DFT results

Q: What does PBEsol give for hexagonal Na$_3$Sr$_3$AsSb$_2$ (P$\bar{6}$2m, No. 189)?
A: The cell volume per atom is 29.7 Å³ per atom.

Task: estimate the SevenNet-0 (machine-learned potential) result for hexagonal ordered Li$_3$As$_{0.5}$Sb$_{0.5}$ (P$\bar{6}$m2, No. 187).
Answer: cell volume per atom 18.2 Å³ per atom

Q: What does PBEsol give for orthorhombic Mg$_4$Cd$_2$Y$_3$Ag$_3$ (Imm2, No. 44)?
A: The cell volume per atom is 21.0 Å³ per atom.

Q: What does SevenNet-l3i5 (machine-learned potential) give for tetragonal BaIrRhSi$_2$ (I$\bar{4}$m2, No. 119)?
A: The cell volume per atom is 20.7 Å³ per atom.

Task: estimate the PBEsol result for rhombohedral HgSnBi$_2$ (R$\bar{3}$m, No. 166).
Answer: cell volume per atom 29.4 Å³ per atom

Q: What does PBEsol give for hexagonal La$_3$CoAl$_3$Sn$_2$ (P$\bar{6}$2m, No. 189)?
A: The cell volume per atom is 23.5 Å³ per atom.

Q: What does rVV10 give for Sb4S2SeTe3 (Cm)?
A: The cell volume per atom is 30.1 Å³ per atom.

Task: estimate the r2SCAN result for orthorhombic Ti$_3$GaO (Cmcm, No. 63).
Answer: cell volume per atom 13.5 Å³ per atom

Task: estimate the PBEsol result for monoclinic Mg$_2$CdO$_3$ (P2/m, No. 10).
Answer: cell volume per atom 10.8 Å³ per atom

Task: estimate the MACE-MPA-0 (machine-learned potential) result for tetragonal ordered Sr$_{1.5}$Ca$_{0.5}$Zn (P4mm, No. 99).
Answer: cell volume per atom 35.9 Å³ per atom

Task: estimate the PET-OMat-S (machine-learned potential) result for Ag2HfP2 (C2/m).
Answer: cell volume per atom 18.4 Å³ per atom

Task: estimate the PET-OMAD-S+D3(BJ) (machine-learned potential) result for tetragonal Ge$_5$C$_3$ (I$\bar{4}$2m, No. 121).
Answer: cell volume per atom 13.9 Å³ per atom

Task: estimate the r2SCAN+SOC result for MgLaSn (P4/nmm).
Answer: cell volume per atom 28.5 Å³ per atom

Q: What does SevenNet-l3i5 (machine-learned potential) give for orthorhombic Y$_2$Rh$_2$In (Immm, No. 71)?
A: The cell volume per atom is 21.6 Å³ per atom.

Task: estimate the PET-OMat-S (machine-learned potential) result for tetragonal HfZrTiNi (I4/mmm, No. 139).
Answer: cell volume per atom 18.0 Å³ per atom

Q: What does HSE06 give for trigonal KNaPH (P3m1, No. 156)?
A: The cell volume per atom is 23.3 Å³ per atom.

Q: What does r2SCAN give for trigonal Cd$_2$HgS$_3$ (P3m1, No. 156)?
A: The cell volume per atom is 25.7 Å³ per atom.

Task: estimate the LAK result for cubic Ca$_3$PBr$_3$ (Pm$\bar{3}$m, No. 221).
Answer: cell volume per atom 29.3 Å³ per atom

Q: What does PBEsol give for monoclinic ordered Ge$_{0.8}$Si$_{0.2}$ (C2/m, No. 12)?
A: The cell volume per atom is 22.2 Å³ per atom.

Q: What does r2SCAN+D3(BJ)-ATM give for ScZn4Ga2 (P2/m)?
A: The cell volume per atom is 15.9 Å³ per atom.

Q: What does r2SCAN+rVV10 give for monoclinic FeAsSe (P2$_1$/c, No. 14)?
A: The cell volume per atom is 15.5 Å³ per atom.

Q: What does MACE-MPA-0 (machine-learned potential) give for La3IrPt (C2/m)?
A: The cell volume per atom is 31.4 Å³ per atom.

Q: What does r2SCAN give for ScTe2 (C2/m)?
A: The cell volume per atom is 27.6 Å³ per atom.

Task: estimate the HSE06 result for B19 VPt.
Answer: cell volume per atom 13.8 Å³ per atom
Measurements on VPt (P4/mmm) find a volume of 14.08 Å³/atom (diffraction).